[DFT (PBEsol)] Hf2MnCo (P4/mmm), (110) surface, 6.6 Å film (remark: doubtful): WF = 4.3 eV
[DFT (r2SCAN)] ordered Ge0.75Si0.25 (C2/m), Mn on the Si site, 1 in 12: a = 13.15 Å, b-axis length = 3.991 Å, c lattice constant = 6.863 Å, mean distance between the dopant and its 4 nearest neighbours = 2.443 Å, per-atom volume change ΔV/V0 = 0.507 %
[PBE+D3(BJ)] CaCd2P2 (P-3m1): theoretical max. energy gap near EF = 0.999 eV, theoretical energy gap between occupied and unoccupied states = 0.999 eV [experimental value: band gap 1.58 eV (powder, photoluminescence)]
[DFT (PBE)] CoNiCu (I4mm), (100) surface plane, 3.7 Å film (remark: doubtful: it includes the strain energy of another functional's geometry): surface energy σ = 2.4 J m⁻²